Relaxed structures from a DFT study of interstitial Fe in BeO (P63mc)

They can include metastable forms and reference structures, such as a clean host or a free molecule. Learned potentials proposed many of the starting structures, and made any amorphous part.

A periodic cell (Be112FeO112, charge -1, net moment 1 μB), relaxed in r2SCAN:
225
Lattice="-1.3454 11.6517 -4.3705 -9.4179 6.991 4.3705 9.4179 -2.3303 8.741" pbc="T T T"
Fe -1.283 10.998 -2.849
O -1.355 8.166 -2.654
O -4.096 13.31 -2.722
Be -2.766 12.477 -2.185
Be -1.306 9.498 -1.871
O 0.009 3.133 -0.554
O -1.342 5.434 -0.533
O -2.712 7.721 -0.495
O 0.023 7.727 -0.501
O -4.042 10.083 -0.541
O 1.363 10.085 -0.535
O -5.376 12.425 -0.541
O -2.693 12.423 -0.529
O -6.718 14.751 -0.534
O -1.348 9.941 -0.332
Be 0.011 1.558 -0.026
Be -1.341 3.883 -0.005
Be -2.703 6.181 0.015
Be 0.018 6.186 0.012
Be -4.04 8.535 0.009
Be 1.356 8.538 0.005
Be -2.684 10.841 -0.013
Be 0 10.844 -0.023
Be -5.378 10.87 -0.01
Be -6.719 13.201 -0.005
Be -4.032 13.203 -0.003
Be -8.073 15.54 0
Be -1.346 8.429 0.135
O 0.02 1.661 1.613
O -1.349 3.915 1.649
O -5.375 6.223 1.643
O -6.703 8.549 1.633
O 4.029 8.549 1.638
O -8.052 10.853 1.644
O -5.368 10.876 1.645
O -6.709 13.196 1.648
O -4.026 13.203 1.649
O -1.341 13.2 1.646
O -4.056 3.908 1.651
O 1.365 3.924 1.65
O -2.693 6.205 1.664
O 0.01 6.207 1.664
O 2.703 6.228 1.65
O -4.027 8.542 1.665
O -1.343 8.489 1.736
O 1.342 8.541 1.66
O -2.69 10.871 1.663
O 0.006 10.871 1.659
O 2.687 10.867 1.651
O -9.37 13.115 1.651
O -8.054 15.518 1.652
O -5.357 15.523 1.65
Be 1.48 0.896 2.187
Be -2.707 3.151 2.188
Be 0.008 3.151 2.175
Be 2.731 3.183 2.193
Be -4.043 5.441 2.191
Be -1.342 5.442 2.194
Be 1.36 5.45 2.19
Be 4.056 5.462 2.187
Be -2.702 7.747 2.221
Be 0.016 7.747 2.22
Be -5.378 7.768 2.189
Be 2.692 7.774 2.185
Be -6.708 10.094 2.177
Be -4.028 10.099 2.188
Be -1.342 10.088 2.184
Be 1.342 10.095 2.186
Be 4.037 10.097 2.18
Be -8.038 12.388 2.185
Be -5.366 12.427 2.18
Be -2.684 12.421 2.179
Be -0.001 12.419 2.18
Be -9.356 14.637 2.201
Be -6.707 14.755 2.18
Be -4.022 14.752 2.183
Be -7.992 17.114 2.172
O 1.361 0.784 3.84
O 4.041 0.773 3.832
O -2.681 3.115 3.842
O 0.008 3.114 3.835
O 2.697 3.122 3.848
O 5.377 3.103 3.83
O -6.681 5.418 3.791
O -4.013 5.431 3.833
O -1.333 5.438 3.843
O 1.35 5.439 3.841
O 4.035 5.438 3.839
O 5.327 7.748 3.779
O -8.036 7.842 3.762
O -5.367 7.772 3.841
O 2.671 7.766 3.831
O -6.704 10.126 3.823
O -4.026 10.101 3.841
O -1.342 10.095 3.843
O 1.342 10.096 3.84
O 4.03 10.101 3.833
O -8.051 12.425 3.837
O -5.367 12.438 3.829
O -2.682 12.428 3.832
O 0.002 12.425 3.834
O -6.715 14.757 3.833
O -4.026 14.758 3.832
O -2.69 7.76 3.858
O 0.005 7.759 3.857
Be -7.958 6.296 4.34
Be 6.624 8.604 4.304
Be 4.044 -0.782 4.365
Be 0.006 1.546 4.352
Be 5.38 1.548 4.364
Be 2.701 1.555 4.375
Be -4.028 3.881 4.371
Be -1.335 3.882 4.372
Be 1.351 3.884 4.372
Be 4.04 3.887 4.375
Be -5.353 6.211 4.385
Be -2.678 6.206 4.382
Be 0.008 6.209 4.382
Be 2.693 6.215 4.371
Be 5.387 6.218 4.366
Be -4.029 8.548 4.38
Be -1.343 8.543 4.378
Be 1.341 8.544 4.378
Be 4.014 8.542 4.373
Be -6.702 8.579 4.371
Be -8.059 10.878 4.367
Be -5.365 10.892 4.369
Be -2.682 10.879 4.375
Be 0 10.876 4.375
Be 2.687 10.873 4.372
Be -6.713 13.209 4.369
Be -4.022 13.206 4.365
Be -1.34 13.203 4.372
Be 1.343 13.199 4.371
Be -5.373 15.537 4.366
O -7.522 6.53 5.877
O 6.268 8.77 5.854
O 6.718 -0.772 6.003
O 2.691 1.55 6.026
O 5.365 1.527 6.015
O 6.682 3.789 6.023
O -1.332 3.879 6.022
O 1.346 3.877 6.023
O 4.028 3.874 6.025
O -5.226 6.21 6.024
O -2.64 6.21 6.026
O 0.014 6.208 6.027
O 2.683 6.203 6.021
O 5.375 6.195 6.022
O -1.341 8.548 6.027
O 1.317 8.545 6.024
O 3.917 8.541 6.018
O -4.004 8.563 6.023
O -6.629 8.699 6.02
O -5.348 10.926 6.019
O -2.68 10.886 6.027
O -0.004 10.88 6.028
O 2.67 10.884 6.019
O -4.024 13.212 6.009
O -1.341 13.207 6.015
O 1.342 13.202 6.015
O -2.697 15.546 6.002
Be 6.723 0.771 6.55
Be -5.349 7.78 6.542
Be 5.308 7.781 6.533
Be 4.019 10.106 6.54
Be -4.043 14.76 6.532
Be 4.029 0.762 6.554
Be 0.005 3.097 6.553
Be 2.687 3.101 6.557
Be 5.354 3.062 6.557
Be 8.075 3.078 6.554
Be 6.667 5.309 6.58
Be -3.972 5.428 6.562
Be -1.322 5.432 6.559
Be 1.351 5.428 6.557
Be 4.03 5.432 6.553
Be -2.678 7.768 6.553
Be -0.006 7.767 6.556
Be 2.648 7.763 6.558
Be -4.025 10.114 6.554
Be -1.344 10.103 6.56
Be 1.339 10.1 6.554
Be -2.679 12.442 6.569
Be -0.005 12.437 6.571
Be 2.685 12.432 6.557
Be -1.35 14.766 6.557
O 8.053 -1.49 8.136
O 4.031 0.77 8.204
O 6.718 0.797 8.196
O 0.005 3.102 8.203
O 2.69 3.101 8.206
O 5.368 3.092 8.209
O -4.017 5.432 8.211
O -1.336 5.438 8.202
O 1.351 5.435 8.203
O 4.035 5.431 8.202
O -2.687 7.769 8.201
O 0.002 7.769 8.201
O 2.683 7.761 8.207
O -1.345 10.095 8.211
O 1.353 10.093 8.2
O -2.694 12.423 8.219
O 0.004 12.426 8.221
O -1.386 14.745 8.166
Be 6.72 -0.753 8.74
Be 5.372 1.55 8.744
Be -1.338 3.885 8.736
Be 1.347 3.881 8.74
Be 4.034 3.882 8.741
Be -2.686 6.216 8.736
Be 0.007 6.216 8.731
Be 2.699 6.213 8.736
Be -1.343 8.54 8.741
Be 1.35 8.541 8.74
Be -2.697 10.867 8.744
Be 0.008 10.867 8.743
Be -1.345 13.235 8.817
O 1.352 3.889 10.38
O 0.007 6.222 10.362
O -1.345 8.525 10.386
Be 2.699 3.105 10.912
Be -1.344 5.457 10.894
Be 1.358 5.456 10.896
Be 0.009 7.764 10.918

A periodic cell (Be112FeO112, charge +1, net moment 3 μB), relaxed in r2SCAN:
225
Lattice="-1.3454 11.6517 -4.3705 -9.4179 6.991 4.3705 9.4179 -2.3303 8.741" pbc="T T T"
O -1.35 8.548 -2.72
O -2.703 10.879 -2.726
O 0.001 10.874 -2.717
O -4.01 13.214 -2.708
Be -1.342 10.097 -2.189
Be -2.656 12.432 -2.177
O 0.006 3.108 -0.529
O -1.346 5.437 -0.529
O -2.689 7.783 -0.534
O -0.008 7.768 -0.534
O -4.046 10.105 -0.544
O -1.354 10.102 -0.546
O 1.346 10.099 -0.526
O -5.35 12.428 -0.459
O -2.685 12.431 -0.529
O -6.726 14.769 -0.503
Be 0.039 1.555 0.003
Be -1.341 3.884 -0.001
Be -2.68 6.233 0.005
Be -0.001 6.209 -0.003
Be -4.035 8.544 0.005
Be 1.343 8.534 -0.02
Be -1.347 8.553 -0.003
Be -5.37 10.867 0.045
Be -2.689 10.879 0.004
Be -0.013 10.885 -0.021
Be 2.692 10.875 0.008
Be -6.726 13.222 0.045
Be -8.075 15.544 0.019
Be -4.003 13.219 0.052
O -0.006 6.199 1.645
O 2.69 6.201 1.647
O -1.353 8.546 1.649
O 1.335 8.513 1.617
O 4.047 8.513 1.618
O -2.71 10.877 1.647
O -0.038 10.888 1.611
O 0.014 1.555 1.654
O -4.036 3.878 1.661
O -1.343 3.882 1.651
O 1.346 3.88 1.656
O -5.38 6.212 1.654
O -2.689 6.215 1.657
O -6.721 8.541 1.662
O -4.039 8.546 1.651
O -8.071 10.873 1.668
O -5.387 10.871 1.668
O 2.693 10.869 1.693
O -9.427 13.211 1.675
O -6.727 13.206 1.67
O -4.029 13.21 1.675
O -1.351 13.208 1.653
O -8.076 15.537 1.663
O -5.377 15.537 1.663
Be 2.691 7.753 2.132
Be 1.26 10.066 2.11
Be 4.125 10.066 2.111
Be 1.356 0.777 2.185
Be -2.676 3.129 2.193
Be 0.005 3.106 2.188
Be 2.691 3.103 2.186
Be -4.035 5.443 2.191
Be -1.349 5.431 2.186
Be 1.343 5.428 2.18
Be 4.038 5.428 2.18
Be -0.026 7.741 2.155
Be -5.377 7.764 2.195
Be -2.698 7.766 2.188
Be -6.728 10.093 2.207
Be -4.043 10.094 2.198
Be -1.373 10.101 2.18
Be -8.076 12.431 2.203
Be -5.379 12.429 2.203
Be -2.688 12.427 2.196
Be -0.006 12.431 2.175
Be -9.424 14.765 2.196
Be -6.727 14.762 2.192
Be -4.03 14.764 2.196
Be -8.07 17.091 2.191
O 1.034 9.942 3.704
O 4.35 9.941 3.703
O 1.347 0.781 3.827
O 4.04 0.773 3.845
O -2.692 3.101 3.846
O -0.001 3.103 3.838
O 2.69 3.106 3.835
O 5.381 3.106 3.835
O -6.722 5.435 3.84
O -4.039 5.434 3.84
O -1.357 5.417 3.839
O 1.345 5.429 3.837
O 4.038 5.428 3.838
O -0.052 7.697 3.82
O 5.436 7.696 3.821
O -8.048 7.766 3.841
O -5.379 7.762 3.841
O -2.706 7.758 3.838
O 2.692 7.755 3.806
O -6.73 10.095 3.847
O -4.059 10.094 3.842
O -1.423 10.095 3.836
O -8.073 12.426 3.843
O -5.382 12.426 3.843
O -2.692 12.426 3.841
O 0.001 12.423 3.834
O -6.726 14.754 3.831
O -4.029 14.758 3.837
Fe 2.693 10.797 4.089
Be 1.249 8.48 4.225
Be 4.134 8.48 4.227
Be -5.377 15.525 4.35
Be 0.009 1.554 4.374
Be 2.688 1.555 4.363
Be 5.389 1.555 4.362
Be -4.031 3.891 4.39
Be -1.346 3.876 4.374
Be 1.344 3.874 4.368
Be 4.035 3.871 4.37
Be -8.06 6.214 4.374
Be -5.381 6.212 4.378
Be -2.697 6.207 4.371
Be -0.018 6.176 4.364
Be 2.691 6.19 4.356
Be 5.4 6.176 4.366
Be -6.715 8.541 4.379
Be -4.045 8.541 4.375
Be -1.377 8.538 4.355
Be 6.76 8.539 4.356
Be -8.072 10.874 4.378
Be -5.391 10.873 4.378
Be -2.728 10.873 4.373
Be -0.085 10.864 4.354
Be -6.727 13.199 4.367
Be -4.035 13.201 4.367
Be -1.348 13.208 4.367
Be 2.691 9.419 5.568
O 2.676 1.565 6.004
O 5.402 1.566 6.003
O -1.343 3.886 6.022
O 1.339 3.887 6.019
O 4.038 3.881 6.025
O 6.73 3.892 6.022
O -5.379 6.212 6.029
O -2.687 6.213 6.022
O 0.009 6.223 6.02
O 2.691 6.198 6.026
O 5.374 6.222 6.023
O -6.718 8.541 6.028
O -4.033 8.541 6.025
O -1.332 8.548 6.014
O 1.408 8.59 6.016
O 3.973 8.589 6.016
O -5.385 10.871 6.027
O -2.701 10.871 6.026
O -0.026 10.886 6.033
O -4.031 13.191 6.016
O -1.348 13.207 6.022
O 1.347 13.199 6.031
O -2.683 15.538 6.018
O 2.691 10.826 6.256
Be 6.736 0.78 6.546
Be 4.039 0.851 6.534
Be -4.011 14.733 6.526
Be -0.003 3.105 6.557
Be 2.682 3.114 6.558
Be 5.393 3.115 6.559
Be 8.067 3.107 6.569
Be -4.036 5.439 6.562
Be -1.347 5.433 6.554
Be 1.333 5.417 6.561
Be 4.048 5.415 6.563
Be 6.733 5.438 6.561
Be -5.378 7.763 6.562
Be -2.693 7.765 6.55
Be -0.034 7.753 6.563
Be 5.417 7.752 6.565
Be -4.044 10.094 6.558
Be -1.377 10.099 6.564
Be -2.691 12.421 6.556
Be -0.013 12.453 6.562
Be 2.692 12.463 6.593
Be -1.339 14.761 6.556
Be 2.691 7.633 6.66
Be 1.209 10.201 6.722
Be 4.173 10.2 6.722
O 8.153 -1.557 8.205
O 6.728 0.771 8.204
O 4.037 1.043 8.152
O 0 3.109 8.207
O 2.664 3.157 8.208
O 5.408 3.157 8.209
O -4.034 5.439 8.214
O -1.334 5.439 8.196
O 4.036 5.447 8.209
O 1.344 5.451 8.207
O -2.681 7.773 8.193
O 0.009 7.775 8.197
O 2.69 7.763 8.233
O -1.348 10.095 8.213
O -2.679 12.409 8.209
O 0.004 12.425 8.215
O -1.327 14.75 8.207
O 1.314 10.099 8.283
Be 6.815 -0.787 8.725
Be 2.676 1.61 8.741
Be 5.398 1.609 8.741
Be -1.341 3.885 8.737
Be 1.334 3.899 8.747
Be 4.038 3.892 8.742
Be -2.674 6.222 8.72
Be 0.003 6.215 8.743
Be -1.348 8.547 8.746
Be -2.694 10.867 8.745
Be -1.342 13.203 8.743
Be 2.692 6.194 8.773
Be 1.333 8.538 8.785
Be -0.033 10.89 8.793
O -2.651 6.229 10.349
O 1.346 3.887 10.398
O 0.017 6.219 10.387
O -1.335 8.549 10.392
Be 2.692 3.113 10.932
Be -1.318 5.442 10.921
Be 1.354 5.437 10.937
Be 0.003 7.766 10.938

A periodic cell (Be112FeO112, charge +3, net moment 5 μB), relaxed in r2SCAN:
225
Lattice="-1.3454 11.6517 -4.3705 -9.4179 6.991 4.3705 9.4179 -2.3303 8.741" pbc="T T T"
O -1.347 8.541 -2.71
O -2.61 10.896 -2.739
O 0.022 10.869 -2.713
O -4.01 13.24 -2.717
Be -1.289 10.094 -2.183
Be -2.66 12.462 -2.186
O 0.007 3.105 -0.536
O -1.334 5.427 -0.536
O -2.649 7.739 -0.523
O 0.015 7.763 -0.528
O -4.066 10.056 -0.539
O -1.348 10.089 -0.532
O 1.347 10.09 -0.524
O -2.699 12.415 -0.534
O -5.377 12.459 -0.527
O -6.731 14.761 -0.532
Be 0.008 1.559 0.008
Be -1.334 3.879 0.003
Be -2.66 6.167 0.016
Be 0.007 6.206 0
Be -1.297 8.539 0.011
Be 1.356 8.544 0.003
Be -2.616 10.906 0.029
Be 0.014 10.876 0.002
Be -6.74 13.242 0.02
Be -4.01 13.244 0.021
Be -8.074 15.543 0.009
Be -5.346 11.054 0.138
Be -3.843 8.427 0.163
O -5.379 6.218 1.645
O -0.001 6.21 1.647
O -8.063 10.869 1.638
O -2.7 10.863 1.646
O -0.011 10.869 1.647
O 2.691 10.874 1.648
O -1.359 13.188 1.65
O 0.011 1.562 1.655
O -4.036 3.885 1.655
O -1.337 3.891 1.653
O 1.346 3.882 1.65
O -2.687 6.208 1.659
O 2.689 6.22 1.683
O -6.737 8.529 1.681
O -4.022 8.53 1.694
O -1.349 8.539 1.652
O 1.349 8.541 1.677
O 4.029 8.54 1.682
O -5.377 10.886 1.684
O -9.413 13.201 1.655
O -6.726 13.204 1.659
O -4.039 13.205 1.661
O -8.069 15.532 1.658
O -5.384 15.531 1.658
Be 2.687 7.769 2.15
Be 1.353 0.775 2.188
Be -2.674 3.137 2.192
Be 0.004 3.11 2.186
Be 2.684 3.097 2.181
Be -4.029 5.431 2.202
Be -1.338 5.43 2.192
Be 1.331 5.423 2.169
Be 4.046 5.423 2.162
Be -5.382 7.744 2.233
Be -2.66 7.74 2.235
Be -0.012 7.753 2.167
Be -6.735 10.099 2.222
Be -4.021 10.101 2.233
Be -1.341 10.091 2.194
Be 1.342 10.119 2.161
Be 4.036 10.115 2.166
Be -8.069 12.438 2.202
Be -2.695 12.428 2.198
Be -0.01 12.42 2.184
Be -5.382 12.463 2.232
Be -9.402 14.755 2.19
Be -6.726 14.766 2.197
Be -4.042 14.765 2.197
Be -8.058 17.085 2.194
O 1.341 0.769 3.838
O 4.033 0.77 3.84
O -2.688 3.114 3.843
O -0.007 3.096 3.837
O 2.685 3.095 3.834
O 5.388 3.091 3.832
O -6.722 5.437 3.839
O -4.038 5.435 3.841
O -1.348 5.434 3.843
O 1.329 5.419 3.826
O 4.049 5.416 3.832
O -8.076 7.762 3.849
O -5.387 7.761 3.847
O -0.036 7.759 3.814
O 5.405 7.764 3.832
O -6.728 10.094 3.841
O -4.04 10.094 3.849
O -1.354 10.098 3.841
O 1.331 10.133 3.812
O 4.041 10.12 3.826
O -8.066 12.424 3.842
O -2.698 12.423 3.84
O -0.01 12.44 3.834
O -4.039 14.757 3.848
O -2.701 7.759 3.851
O -5.385 12.431 3.858
O -6.724 14.755 3.853
O 2.678 7.774 3.974
Be 4.043 3.824 4.332
Be 2.683 6.113 4.268
Be 5.391 6.206 4.317
Be 1.22 8.617 4.252
Be 4.117 8.6 4.268
Be 6.78 8.563 4.335
Be 4.038 -0.779 4.368
Be 2.689 1.536 4.369
Be 5.379 1.536 4.371
Be 0.008 1.551 4.374
Be 1.332 3.85 4.363
Be -4.036 3.889 4.381
Be -1.344 3.885 4.377
Be -8.058 6.209 4.381
Be -5.38 6.206 4.388
Be -2.698 6.204 4.385
Be -0.018 6.206 4.358
Be -6.731 8.539 4.388
Be -4.048 8.537 4.389
Be -1.384 8.549 4.376
Be -8.072 10.871 4.378
Be -5.385 10.871 4.384
Be -2.699 10.878 4.383
Be -0.028 10.906 4.366
Be 2.686 10.891 4.355
Be -6.729 13.207 4.381
Be -4.034 13.206 4.377
Be -1.359 13.202 4.375
Be 1.339 13.193 4.374
Be -5.381 15.534 4.373
Be -2.697 15.532 4.372
O 1.07 8.703 5.939
O 6.73 -0.781 6.02
O 2.684 1.532 6.023
O 5.391 1.532 6.024
O 1.326 3.837 6.023
O 4.055 3.796 6.002
O -1.348 3.88 6.028
O 6.726 3.88 6.028
O 2.699 5.994 5.983
O -5.379 6.207 6.031
O -2.696 6.207 6.029
O 0.009 6.222 6.024
O -6.73 8.541 6.026
O -4.058 8.54 6.026
O -1.416 8.549 6.026
O 4.227 8.643 5.984
O -5.388 10.87 6.026
O -2.706 10.882 6.028
O -0.042 10.932 6.023
O 2.686 10.863 6.024
O -4.037 13.205 6.028
O -1.36 13.218 6.025
O 1.343 13.211 6.024
O -2.691 15.539 6.023
O 5.348 6.23 6.054
Fe 2.591 7.821 6.221
Be 4.078 5.264 6.42
Be 5.548 7.813 6.421
Be -4.023 14.755 6.532
Be 4.037 0.769 6.553
Be 6.733 0.766 6.556
Be -0.025 3.075 6.559
Be 2.673 3.056 6.552
Be 5.411 3.055 6.557
Be 8.083 3.097 6.559
Be 1.271 5.339 6.566
Be -4.041 5.431 6.565
Be -1.37 5.424 6.56
Be 6.77 5.408 6.564
Be -5.392 7.761 6.562
Be -2.736 7.76 6.563
Be -0.141 7.762 6.566
Be -4.042 10.089 6.552
Be -1.377 10.114 6.559
Be 1.277 10.221 6.565
Be 4.081 10.207 6.568
Be -2.693 12.429 6.555
Be -0.022 12.465 6.563
Be 2.688 12.453 6.561
Be -1.35 14.758 6.555
Be 4.118 6.94 7.8
O 8.077 -1.548 8.205
O 4.036 0.781 8.211
O 6.734 0.782 8.207
O -0.01 3.097 8.209
O 2.696 3.112 8.207
O 5.387 3.106 8.212
O -4.038 5.429 8.217
O -1.349 5.436 8.207
O 1.321 5.412 8.211
O 4.055 5.478 8.201
O 2.811 7.695 8.209
O -2.694 7.759 8.211
O 0.007 7.766 8.201
O -1.347 10.098 8.211
O 1.348 10.092 8.203
O -2.694 12.428 8.221
O -0.002 12.432 8.215
O -1.331 14.756 8.204
Be 6.747 -0.753 8.735
Be 5.389 1.539 8.747
Be -2.699 6.209 8.742
Be -1.376 8.55 8.75
Be -2.695 10.866 8.74
Be -1.34 13.208 8.743
Be 1.323 3.837 8.757
Be 4.044 3.794 8.77
Be -0.038 6.204 8.757
Be 1.24 8.604 8.788
Be -0.023 10.894 8.754
Be 2.552 6.088 8.877
O 1.345 3.881 10.395
O 0.001 6.212 10.393
O -1.34 8.54 10.39
Be 2.686 3.103 10.941
Be -1.352 5.438 10.924
Be -0.009 7.759 10.939
Be 1.315 5.416 10.969

A periodic cell (Be52FeO52, charge +2, net moment 4 μB), relaxed in r2SCAN with forces of up to 0.51 eV/Å left:
105
Lattice="6.7271 6.991 0 -2.6908 9.3213 0 4.0363 2.3303 8.741" pbc="T T T"
Be 1.351 3.876 0.029
Be -0.014 6.191 0.031
Be -1.357 8.513 0.02
Be 0.011 10.838 0.024
Be 2.678 10.858 0.015
Be 5.373 10.858 0.026
Be 4.034 13.157 0.023
Be 5.473 7.792 1.214
O 5.376 6.113 1.554
O 6.759 8.54 1.591
O 1.258 8.552 1.648
O 3.974 8.556 1.552
O 1.325 13.092 1.648
O 1.339 3.863 1.681
O -0.008 6.188 1.684
O 2.707 6.2 1.677
O -1.386 8.515 1.673
O -0.029 10.837 1.674
O 2.681 10.836 1.674
O 5.374 10.833 1.675
O 4.026 13.162 1.676
Be 3.979 5.215 2.11
Be 2.488 7.792 2.103
Be 2.652 3.042 2.214
Be 1.314 5.4 2.218
Be -0.056 7.738 2.208
Be -1.36 10.059 2.216
Be 1.312 10.1 2.21
Be 4.027 10.105 2.207
Be 6.719 10.075 2.215
Be 2.696 12.37 2.209
Be 5.377 12.391 2.207
Be 4.05 14.696 2.208
Fe 4.428 7.182 2.892
O 2.688 7.772 3.843
O 2.688 3.08 3.868
O 1.342 5.414 3.862
O 4.053 5.404 3.85
O -0.012 7.744 3.853
O 8.061 7.747 3.868
O 1.336 10.076 3.857
O 4.033 10.066 3.862
O 6.731 10.07 3.866
O 2.689 12.397 3.857
O 5.382 12.394 3.851
O 4.027 14.727 3.862
O 5.431 7.769 4.246
Be 4.038 3.815 4.401
Be 1.342 3.86 4.396
Be 2.641 6.174 4.428
Be 1.297 8.542 4.401
Be -0.006 10.846 4.395
Be 2.678 10.855 4.394
Be 5.388 10.856 4.4
Be 4.047 13.156 4.393
Be 6.711 13.182 4.393
Be 5.381 15.513 4.399
Be 6.789 8.561 4.473
Be 5.487 6.102 4.591
Be 4.012 8.655 4.598
O 2.695 6.2 6.036
O 1.34 8.513 6.032
O 5.375 10.846 6.046
O 2.689 10.852 6.033
O 4.04 13.176 6.033
O 6.721 13.183 6.034
O 5.373 15.504 6.043
O 4.028 3.86 6.053
O 5.391 6.152 6.141
O 4.003 8.548 6.147
O 6.761 8.54 6.111
O 9.42 8.522 6.061
O 8.078 10.856 6.064
Be 2.691 3.08 6.539
Be 4.023 5.418 6.597
Be 2.666 7.746 6.618
Be 8.07 7.725 6.575
Be 5.39 7.752 6.608
Be 1.36 10.061 6.555
Be 4.023 10.105 6.623
Be 6.714 10.081 6.576
Be 2.707 12.396 6.555
Be 5.382 12.404 6.567
Be 8.064 12.426 6.556
Be 4.055 14.703 6.619
Be 6.722 14.731 6.571
O 4.034 5.436 8.224
O 6.721 5.393 8.246
O 2.68 7.734 8.249
O 8.05 7.709 8.221
O 4.016 10.081 8.248
O 6.688 10.078 8.223
O 2.712 12.393 8.2
O 5.382 12.409 8.22
O 8.062 12.428 8.198
O 6.724 14.725 8.222
O 8.084 17.038 8.199
O 5.378 7.75 8.253
O 9.42 10.07 8.312
Be 9.416 8.381 8.635
Be 7.958 10.919 8.635
Be 4.182 3.94 8.668
Be 6.711 8.516 8.725
Be 5.331 10.872 8.735
Be 5.373 15.459 8.734

A periodic cell (Be52FeO52, net moment 2 μB), relaxed in r2SCAN with forces of up to 0.51 eV/Å left:
105
Lattice="6.7271 6.991 0 -2.6908 9.3213 0 4.0363 2.3303 8.741" pbc="T T T"
Be 0.004 1.536 0.02
Be 1.36 3.862 0.011
Be 0.03 6.202 0.033
Be 2.702 6.196 0.011
Be 5.398 6.208 0.004
Be -1.34 8.534 0.016
Be 1.34 8.525 0.021
Be 4.037 8.506 0.04
Be 5.385 10.834 0.001
Be -0.012 10.862 0.021
Be 2.67 10.868 0.032
Be 1.345 13.197 0.019
O 4.043 3.861 1.648
O 5.41 6.205 1.644
O 5.387 10.844 1.65
O 4.046 13.193 1.644
O 1.351 3.867 1.655
O 0.015 6.2 1.672
O 2.711 6.199 1.661
O -1.332 8.536 1.659
O 1.353 8.536 1.664
O 4.051 8.52 1.666
O 6.735 8.53 1.669
O -0.003 10.87 1.661
O 2.697 10.864 1.66
Be 4.082 5.408 2.149
Be 2.693 3.101 2.196
Be 1.364 5.414 2.184
Be 5.396 7.749 2.202
Be 0.006 7.759 2.186
Be 2.704 7.764 2.183
Be -1.338 10.088 2.2
Be 1.347 10.108 2.175
Be 4.042 10.076 2.195
Be 6.734 10.083 2.198
Be 2.702 12.416 2.187
Be 5.375 12.396 2.16
Be 4.058 14.743 2.187
O 2.693 3.115 3.845
O 1.366 5.398 3.819
O 4.147 5.381 3.765
O -0.006 7.756 3.827
O 2.723 7.789 3.811
O 8.085 7.761 3.85
O 4.039 10.078 3.844
O 1.344 10.154 3.803
O 2.702 12.41 3.831
O 5.34 12.379 3.8
O 4.078 14.738 3.836
O 5.404 7.749 3.853
O 6.729 10.086 3.851
Be 2.901 6.176 4.262
Be 1.328 8.663 4.325
Be 6.631 13.134 4.285
Be 1.348 3.88 4.394
Be 4.059 3.857 4.369
Be 5.447 6.194 4.385
Be 4.056 8.535 4.392
Be 6.742 8.535 4.385
Be 5.371 10.842 4.383
Be -0.005 10.898 4.388
Be 2.704 10.874 4.375
Be 4.025 13.188 4.375
Be 5.397 15.531 4.394
Fe 1.448 6.872 5.543
O 3.173 6.251 5.88
O 4.054 3.852 6.021
O 5.514 6.193 6.032
O 6.743 8.541 6.033
O 4.088 8.56 6.048
O 9.397 8.609 6.034
O 1.211 8.767 5.963
O 5.353 10.837 6.037
O 2.702 10.88 6.027
O 6.475 13.117 6.02
O 3.987 13.185 6.027
O 5.387 15.545 6.043
O 8.038 10.876 6.055
Be 2.68 3.142 6.572
Be 4.192 5.376 6.568
Be 5.433 7.743 6.559
Be 8.088 7.78 6.562
Be 4.025 10.076 6.575
Be 6.704 10.068 6.569
Be 1.333 10.176 6.57
Be 2.679 12.408 6.567
Be 5.258 12.368 6.591
Be 4.089 14.734 6.573
Be 6.703 14.832 6.645
Be 2.918 7.648 6.669
Be 7.812 12.326 6.712
O 4.059 5.409 8.217
O 6.745 5.416 8.224
O 5.4 7.746 8.219
O 8.084 7.76 8.219
O 4.037 10.079 8.23
O 6.722 10.077 8.225
O 9.419 10.095 8.223
O 2.688 12.412 8.221
O 5.357 12.402 8.239
O 6.726 14.756 8.243
O 8.084 17.088 8.217
O 2.737 7.745 8.251
O 8.038 12.382 8.275
Be 8.092 15.527 8.736
